Computed values

compound, symmetry, case, theory, remark, volume [Å³ per atom], experiment
Ba2MgInAu4Zn4, "C2/m, No. 12", -, DFT (r2SCAN), -, 22.8, -
Ta2W4Ti intermetallic, "R-3m, No. 166", -, PET-OMat-S (machine-learned potential), -, 16.7, -
GeS2, I-42d, -, rev-vdW-DF2, doubtful: it relaxed to a cell whose proportions differ from the given one's by over 8%, 23.5, volume 22.88 Å³/atom (diffraction)
B2Al4N3As3, "P3m1, No. 156", -, PET-MAD-S 1.6 (machine-learned potential), -, 14.0, -
zinc gallium nitride ZnGaN2, "P-4m2, No. 115", -, DFT (r2SCAN), -, 11.6, -
IrRhPt10 intermetallic, "I4/mmm, No. 139", under 4.5 GPa pressure, hybrid DFT (HSE06), -, 14.7, -
Y4Te3SeS3, "C2, No. 5", -, MACE-MPA-0 (machine-learned potential), -, 28.6, -
KHg2-type SrAl2, -, -, DFT (LDA), -, 23.6, -
AgPtCuAl, Pmmm, -, OFR2, -, 14.2, -
TeI3, "Cm, No. 8", -, PET-MAD-S 1.6+D3(BJ) (machine-learned potential), -, 41.4, -
PtPd2Ga intermetallic, "Fmmm, No. 69", -, DFT (r2SCAN), -, 14.8, -
Ba2AgCu, R3m, -3% biaxial strain in the (11-20) plane, BEEF-vdW, -, 38.6, -
Mg2Cd3S3Te2, "R3m, No. 160", -1.6% [11-20] uniaxial strain, DFT (r2SCAN), -, 28.0, -
SrPtSb-type BaPtAs, -, -, r²SCAN-L, -, 26.3, -
ordered HgSe0.25Te0.75, "Amm2, No. 38", -, Stillinger-Weber (force field), -, 32.3, -
lanthanum gallium aluminum germanide La2GaAl2Ge, "P-6m2, No. 187", under biaxial strain of +0.5% in the (0001) plane, mBEEF, -, 24.0, -